Formula & Space group & System & Theory & Remark & Result & observed \\
\hline
TiNb5In2 & I4/mmm & - & r2SCAN+SOC & - & density of states within about 0.2 eV of the Fermi level 0.644 states/eV per atom & - \\
NbZr$_2$HfN$_4$ & No. 47 & - & GAM & - & density of states within about 0.2 eV of the Fermi level 0.349 states/eV per atom & - \\
Al$_3$GaN$_3$As & No. 8 & external pressure of 2 GPa & PBEsol & - & density of states within about 0.2 eV of the Fermi level 0.093 states/eV per atom & - \\
GaAgSc & No. 187 & +1.5% strain along [1-100], no Poisson relaxation & rSCAN & - & density of states within about 0.2 eV of the Fermi level 0.695 states/eV per atom; mean Fermi velocity 4.350 10⁵ m/s; energy relative to the unstrained cell 2.467 meV/atom; uniaxial stress, positive in tension 2.913 GPa & - \\
AlGa & P-6m2 & - & r2SCAN+SOC & - & density of states within about 0.2 eV of the Fermi level 0.388 states/eV per atom & - \\
PtIn2 & Fm-3m & +4.5% shear strain between [110] and [001] & N12 & - & density of states within about 0.2 eV of the Fermi level 0.383 states/eV per atom; mean Fermi velocity 11.18 10⁵ m/s; energy relative to the unstrained cell 4.262 meV/atom; shear stress 1.477 GPa & - \\
Cu$_4$PtNb & No. 216 & - & HSE06 & - & density of states within about 0.2 eV of the Fermi level 0.423 states/eV per atom; shear modulus (Hill average) 90.18 GPa; Young's modulus (Hill average) 234.0 GPa; elastic constant C11 314.8 GPa; elastic constant C12 131.1 GPa; elastic constant C44 89.10 GPa & - \\
Sc$_2$SiTe & No. 166 & +2% biaxial strain parallel to (10-10), zero out-of-plane strain & AM05 & - & density of states within about 0.2 eV of the Fermi level 0.219 states/eV per atom; mean Fermi velocity 5.394 10⁵ m/s; energy relative to the unstrained cell 9.022 meV/atom; mean in-plane stress, positive in tension 3.100 GPa & - \\
SnZr$_2$N & No. 166 & - & WC & - & density of states within about 0.2 eV of the Fermi level 0.493 states/eV per atom; mean Fermi velocity 5.650 10⁵ m/s & - \\
AgB & P-3m1 & on the lattice of PtB & PBEsol & - & density of states within about 0.2 eV of the Fermi level 0.393 states/eV per atom; mean Fermi velocity 6.793 10⁵ m/s; Drude plasma energy (mean over directions) 7.231 eV; Drude plasma energy (in the basal plane) 7.295 eV; Drude plasma energy (along c) 7.101 eV; resistivity times mean free path, ρλ (mean over directions) 7.822 10⁻¹⁶ Ω m² & - \\
Au6In & P4/mmm & - & PBEsol & - & density of states within about 0.2 eV of the Fermi level 0.318 states/eV per atom; shear modulus (Hill average) 25.10 GPa; Young's modulus (Hill average) 70.91 GPa; elastic constant C11 158.5 GPa; elastic constant C12 134.4 GPa; elastic constant C13 121.2 GPa & - \\
Ga$_2$NiZr$_6$ & No. 189 & external pressure of 4 GPa & PBEsol & - & density of states within about 0.2 eV of the Fermi level 1.061 states/eV per atom & - \\
ordered Sn$_{1.5}$Si$_{1.5}$Pb & No. 38 & external pressure of 3 GPa & HSE06 & - & density of states within about 0.2 eV of the Fermi level 0.051 states/eV per atom & - \\
L12 Mg3In & Pm-3m & - & HISS & - & density of states within about 0.2 eV of the Fermi level 0.330 states/eV per atom; mean Fermi velocity 12.02 10⁵ m/s & - \\
ordered ZrS$_{0.5}$SeTe$_{0.5}$ & No. 156 & - & LDA & - & density of states within about 0.2 eV of the Fermi level 0.241 states/eV per atom & - \\
Cu3Si & P4/mmm & - & LDA & - & density of states within about 0.2 eV of the Fermi level 0.253 states/eV per atom; mean Fermi velocity 8.669 10⁵ m/s & - \\
TiP-type ZrAs & P63/mmc & at 5 GPa & LDA & - & density of states within about 0.2 eV of the Fermi level 0.279 states/eV per atom & - \\
SnHgSe & No. 67 & external pressure of 6 GPa & HSE06 & - & density of states within about 0.2 eV of the Fermi level 0.122 states/eV per atom & - \\
AlW & No. 129 & - & r2SCAN+SOC & - & density of states within about 0.2 eV of the Fermi level 0.432 states/eV per atom; mean Fermi velocity 4.733 10⁵ m/s & - \\
ordered W$_{0.25}$Mo$_{0.75}$N & No. 164 & - & N12 & - & density of states within about 0.2 eV of the Fermi level 0.372 states/eV per atom & - \\
purple plague (Al$_2$Au) & No. 225 & -1.5% (111) biaxial strain & r2SCAN & - & density of states within about 0.2 eV of the Fermi level 0.289 states/eV per atom; mean Fermi velocity 11.04 10⁵ m/s; energy relative to the unstrained cell 4.789 meV/atom; mean in-plane stress, positive in tension -2.889 GPa & - \\
Ir$_5$Re & No. 65 & +3% (001) biaxial strain & r2SCAN+SOC & - & density of states within about 0.2 eV of the Fermi level 0.795 states/eV per atom; energy relative to the unstrained cell 49.49 meV/atom; mean in-plane stress, positive in tension 17.41 GPa & - \\
Hf$_3$SnCGe$_3$ & No. 156 & - & PBEsol & doubtful: it relaxed to a cell whose proportions differ from the given one's by over 8% & density of states within about 0.2 eV of the Fermi level 0.401 states/eV per atom & - \\
SnRuCoMn & No. 47 & - & OFR2 & - & density of states within about 0.2 eV of the Fermi level 0.619 states/eV per atom; mean Fermi velocity 2.058 10⁵ m/s; spin polarisation near the Fermi level 59.57 %; largest spin moment on one atom 3.367 μB & - \\
delafossite CoPdO$_2$ & - & sheared by +1.2% between the [11-20] and [1-100] axes & PBEsol & - & density of states within about 0.2 eV of the Fermi level 0.190 states/eV per atom; mean Fermi velocity 4.485 10⁵ m/s; Drude plasma energy (mean over directions) 3.562 eV; resistivity times mean free path, ρλ (mean over directions) 22.56 10⁻¹⁶ Ω m²; energy relative to the unstrained cell 0.397 meV/atom; shear stress 1.098 GPa & unstrained CoPdO2 (R-3m): plasma energy = 4.13 eV (in the basal plane, Drude-Lorentz fit to infrared conductivity) \\
MnRb$_2$I$_5$Br & No. 107 & - & r2SCAN & - & density of states within about 0.2 eV of the Fermi level 0.310 states/eV per atom; spin polarisation near the Fermi level 35.24 %; largest spin moment on one atom 3.643 μB & - \\
AlY$_2$Si$_2$ & No. 71 & - & LDA & - & density of states within about 0.2 eV of the Fermi level 0.474 states/eV per atom & - \\
ZnCuNiMg & No. 216 & external pressure of 5 GPa & r2SCAN & - & density of states within about 0.2 eV of the Fermi level 0.389 states/eV per atom; mean Fermi velocity 8.278 10⁵ m/s & - \\
Al$_4$GaN$_2$As$_3$ & No. 160 & - & r2SCAN & - & density of states within about 0.2 eV of the Fermi level 0.039 states/eV per atom & - \\
TiHf$_2$Mg & No. 123 & - & r2SCAN & - & density of states within about 0.2 eV of the Fermi level 0.868 states/eV per atom; mean Fermi velocity 2.667 10⁵ m/s & - \\
Al$_3$Rh$_2$Mn & No. 123 & +3% (110) biaxial strain & MS1 & - & density of states within about 0.2 eV of the Fermi level 0.317 states/eV per atom; spin polarisation near the Fermi level 11.72 %; largest spin moment on one atom 2.246 μB; energy relative to the unstrained cell 15.81 meV/atom; mean in-plane stress, positive in tension 7.053 GPa & - \\
AgCuY$_2$ & No. 38 & - & HSE06 & - & density of states within about 0.2 eV of the Fermi level 0.644 states/eV per atom; mean Fermi velocity 3.838 10⁵ m/s & - \\